palladium diselenide [No. 14], +1% equibiaxial strain in (001); rVV10; average volume per atom 22.9 Å³/atom; vs expt.: unstrained PdSe2 (Pbca): volume 21.20 Å³/atom (diffraction)
LuSc2AlO6 [No. 146]; r2SCAN+D3(BJ)-ATM; average volume per atom 11.2 Å³/atom